crystal, symmetry, system, functional, remark, result, measured
NbCoNO, #129, -, PBEsol, without LO-TO splitting, top optical phonon 687 cm⁻¹, -
HfVZr3S10, P3m1, -, r2SCAN+D3(BJ), -, net moment 0.07 μB per atom, -
Hf4Mo, #69, -, HSE06, -, density of states within about 0.2 eV of the Fermi level 1.125 states/eV per atom; energy relative to the R-3m structure 148.6 meV/atom, -
TaInF3, #221, -, r²SCAN, "doubtful: a missing or small moment may come from starting with too little spin, or none", volume 15.6 Å³ per atom, -
TlInCuCl2Br2, #107, -, HSE06, -, density of states within about 0.4 eV of the Fermi level 0.313 states/eV per atom, -
TaNb4, I4/m, -, HSE06, -, density of states within about 0.2 eV of the Fermi level 1.188 states/eV per atom, -
ordered Ga0.75Al0.25P0.5As0.5, #42, (100) plane strained biaxially by +1%, MS2, -, volume 22.1 Å³ per atom, -
Ta2Ag9Ni, #123, -, MACE-MPA-0 (machine-learned potential), -, volume 17.4 Å³ per atom, -
TlSbTe2, #160, -, HSE06, -, calculated band gap 0.61 eV, -
Nb3P2, #127, -, HSE06, -, density of states within about 0.2 eV of the Fermi level 0.512 states/eV per atom, -
ordered Cd0.5Hg0.5S, #160, (10-10) plane strained biaxially by +1.5%, mBEEF, -, volume 26.4 Å³ per atom, -
SnSi4O9, C2, at 6 GPa, r²SCAN, -, mean electron mass 1.39 electron masses, -
PtCu3, P4/nmm, -1.2% biaxial strain in the (001) plane, PBEsol, -, "density of states within about 0.2 eV of the Fermi level 0.521 states/eV per atom; mean in-plane stress, positive in tension -1.609 GPa", -
L12 Fe3Ga, #221, +0.75% [111] uniaxial strain, MACE-MPA-0 (machine-learned potential), -, volume 12.3 Å³ per atom, unstrained Fe3Ga (Pm-3m): volume 12.45 Å³/atom (diffraction)
K4HgP2, #166, -, PBEsol, -, volume 34.9 Å³ per atom, volume 35.78 Å³/atom (diffraction)
BaCa2Zn2CdSn, #160, -, HSE06, -, energy of formation -0.34 eV per atom, -
Ba3Lu2Se6, #139, -, TASK, -, mean electron mass 0.91 electron masses, -
monoclinic NbTe2, C2/m, -, SevenNet-l3i5 (machine-learned potential), doubtful: it includes the strain energy of another functional's geometry, energy of formation -0.46 eV per atom, -
Ba2MgAs2, #72, -, PET-OMAD-S (machine-learned potential), -, lowest optical phonon at the zone centre (negative if imaginary) 57.75 cm⁻¹, -
CTe2, #205, -, r2SCAN+D3(BJ), -, mean electron mass 1.87 electron masses, -
Co3NiGe4, Pm, on the lattice of Ir3NiGe4, PBEsol, -, density of states within about 0.2 eV of the Fermi level 0.639 states/eV per atom, -
Be3Cd3SeTe5, #156, -, LDA, -, mean electron mass 0.12 electron masses, -
ordered InP0.25As0.25Sb0.5, #5, -, PBEsol, -, energy of formation -0.11 eV per atom, -
Co4N, Pm-3m, +2.25% biaxial strain in the (001) plane, AM05, -, "density of states within about 0.2 eV of the Fermi level 1.371 states/eV per atom; spin polarisation near the Fermi level -78.95 %; largest spin moment on one atom 1.912 μB; energy relative to the unstrained cell 14.83 meV/atom; mean in-plane stress, positive in tension 10.38 GPa", "Co4N (Pm-3m): ordered moment 1.43 μB (film, for Co, 300 K, XMCD)"
RbLiSnF6, P312, -, PET-MAD-S 1.6 (machine-learned potential), -, lowest optical phonon at the zone centre (negative if imaginary) 67.12 cm⁻¹, -
AsSe2, #12, under 2 GPa pressure, ωB97X, -, calculated smallest direct gap 5.489 eV, -
MnAu5Al, P4/mmm, -, TM, doubtful: it includes the strain energy of another functional's geometry, energy of formation -0.09 eV per atom, -
V7Cr, #139, -, PBEsol, -, lowest optical phonon at the zone centre (negative if imaginary) 152.8 cm⁻¹, -
InSbSe4, #12, -, rVV10, -, energy of formation -0.19 eV per atom, -
MnIrCoGe, F-43m, -, r²SCAN, -, lattice constant a 5.924 Å; density 12.10 g/cm³; mean distance to the nearest neighbour 2.565 Å, -
EuOBr, #129, +2.4% [001] uniaxial strain, rev-vdW-DF2, -, net moment 2.00 μB per atom, -
BaLa2MgS5, I4/mcm, -, SCAN0, -, calculated smallest direct gap 3.236 eV, -